DFT results

At the PET-MAD-S 1.6 (machine-learned potential) level, the (11-20) surface of TiTa2Ru4Al in R-3m (8.7 Å film) shows a specific surface energy of 2.56 J m⁻².

At the GGA-PBEsol level, a niobium substitutional on nickel in L12 Ni₃Ge (1 in 24) shows an energy of substitution of 0.92 eV.

According to r²SCAN+SOC, the SnPbS₂(010) surface in C2/m (8.2 Å film) (remark: doubtful: it includes the strain energy of another functional's geometry) has a specific surface energy of 0.14 J m⁻².

According to r²SCAN+D3(BJ)-ATM, OsBaF₆ in R-3 (remark: doubtful: it includes the strain energy of another functional's geometry) has a formation energy from the elements of -2.84 eV per atom.

According to HSEsol, the NiPdCo₆(11-20) surface in P3m1 (5.0 Å film) (remark: doubtful: it includes the strain energy of another functional's geometry) has a specific surface energy of 1.81 J m⁻².

At the PET-OMat-S (machine-learned potential) level, the (001) surface of Pd4As in P-421c (11.3 Å film) shows a specific surface energy of 1.30 J m⁻².

At the HSE06 hybrid DFT level, a germanium substitutional on silicon (site 1 of 3) in TiSi₆C₇ in Imm2 (3.33% Ge) shows an a-axis lattice constant of 3.107 Å, a b of 21.95 Å, a c-axis lattice parameter of 4.399 Å, a doped-site bond distance d_avg, averaged over the 4 nearest neighbours of 1.959 Å and a volumetric strain based on volume per atom of 0.516 %.

At the HSE06 hybrid DFT level, Ga₄NP₃ in Pmm2 shows a calculated largest Eg near the Fermi energy of 0.705 eV and a calculated energy gap between occupied and unoccupied states of 0.705 eV.

According to SCAN0, Ge6SSe3Te2 in P3m1 has a calculated largest Eg near the Fermi energy of 1.410 eV and a calculated energy gap between occupied and unoccupied states of 1.410 eV.

At the AM05 level, a neutral Li interstitial in BiCrF6 in R-3 (32-atom cell, from the pure elements) (remark: doubtful: it includes the strain energy of another functional's geometry) shows a defect formation energy of -1.47 eV.

At the optB86b-vdW level, U₄B₃C₅ in Pmm2 (remark: doubtful: it includes the strain energy of another functional's geometry) shows a formation energy from the elements of -0.45 eV per atom.

According to MACE-MPA-0 (machine-learned potential), Al₂Ag₂Mg in P-1 (remark: doubtful) has a cell volume per atom of 17.8 Å³ per atom.

According to HSE06 hybrid DFT, Hf3RhCoCuAl3 in P-6 has a density of electronic states g(E) within roughly 0.4 eV on either side of the Fermi level of 0.266 states/eV per atom.

At the SG4 level, a neutral In-on-As antisite in In4AsSb3 in I-42m (32-atom cell, from the pure elements) (remark: doubtful: the k-mesh, or the interpolation on it, may be too coarse) shows a defect formation energy of 1.24 eV.

At the r²SCAN+D3(BJ)-ATM level, Cu₂Y₂Mg in P4/mbm shows a density of electronic states g(E) within roughly 0.4 eV on either side of the Fermi level of 0.819 states/eV per atom.

At the TM level, a lead substitutional on tantalum in Mo₂WTa₂Si₃ in C2/c (1 in 8) (remark: doubtful: it includes the strain energy of another functional's geometry) shows an energy of substitution of 4.65 eV.

According to HSE12, the Cr₂Ag₂SiS₆(010) surface in C2/m (15.4 Å film) (remark: not the ground state) has a valence band maximum below the vacuum level of 6.09 eV.

According to HSE06+D3, an ultrathin sheet of CdClI in P2₁/m (2 layers) has an E_vac − E_CBM of 3.38 eV.

At the r2SCAN meta-GGA level, the Ag₂Au₃(110) surface in I4/mmm (4.0 Å film) shows a density of electronic states g(E) within roughly 0.2 eV on either side of the Fermi level of 0.220 states/eV per atom.

According to SCAN+rVV10, the AlCoHf(10-10) surface in P-62m (17.7 Å film) has a WF of 4.11 eV.

According to r2SCAN meta-GGA, Co₂PtTi in P2₁/m has a calculated VBM–CBM gap of 0.00 eV.

At the HSE06 hybrid DFT level, Si substituting for In (site 2 of 3) in In3Al3P5As in P1 (1 in 6) (remark: doubtful: it includes the strain energy of another functional's geometry) shows an energy of substitution of 1.47 eV.

According to r²SCAN+SOC, the GaZnAgSe₃(010) surface in Cm (10.0 Å film) (remark: doubtful: it includes the strain energy of another functional's geometry) has a specific surface energy of 0.32 J m⁻².

At the r2SCAN meta-GGA level, Co2Cu5Al5 in P3m1 shows a density of electronic states g(E) within roughly 0.4 eV on either side of the Fermi level of 0.396 states/eV per atom, a spin polarisation near the Fermi level of -16.43 % and a maximum site-projected spin moment of 1.448 Bohr magnetons.

At the GGA-PBEsol level, the (100) surface of SmSF in P4/nmm (5.8 Å film) shows a calculated VBM–CBM gap of 0.00 eV. As measured, bulk SmSF (P4/nmm) has a band gap of 2.53 eV (optical absorption edge).

According to GGA-PBEsol, a neutral H interstitial in PtPd3In4 in R-3m (32-atom cell, from the pure elements) has a defect formation energy of 0.59 eV.

According to GGA-PBEsol, a neutral copper vacancy defect (next to 4 Al, 4 Co and 4 Cu) in Al₂Cu₄Co in I4mm (35-atom cell) has a density of electronic states g(E) within roughly 0.4 eV on either side of the Fermi level of 0.622 states/eV per atom, a spin polarisation near the Fermi level of -46.44 %, a total spin magnetic moment of the cell of 8.211 Bohr magnetons and a maximum site-projected spin moment of 1.658 Bohr magnetons.

According to r2SCAN meta-GGA, the (110) surface of RhO2 in Pa-3 (3.4 Å film) has a specific surface energy of 1.71 J m⁻².

According to MS-PBEl, a lead substitutional on indium (6-fold site) in BiIn₅Ag₂Ni₂ in P3m1 (1 in 15) has a density of electronic states g(E) within roughly 0.4 eV on either side of the Fermi level of 0.427 states/eV per atom.

At the MS-B86bl level, Pt₅Mg₂AsP in P4mm (remark: doubtful: the cell and its end members may not have kept one structure) shows an energy of mixing ΔE_mix (reference states: Mg₂Pt₅P₂ and Mg₂Pt₅As₂, both in space group P4/mmm) of 4.538 meV per atom.

According to GGA-PBEsol, the MnCsBr₃(10-10) surface in P6₃/mmc (6.5 Å film) (remark: not the ground state) has a maximum site-projected spin moment of 4.450 Bohr magnetons.

At the GGA-PBEsol level, a neutral tin vacancy defect (site 3 of 3) in Sn₃PdLa₄ in Pmm2 (32-atom cell) shows a density of electronic states g(E) within roughly 0.4 eV on either side of the Fermi level of 0.980 states/eV per atom.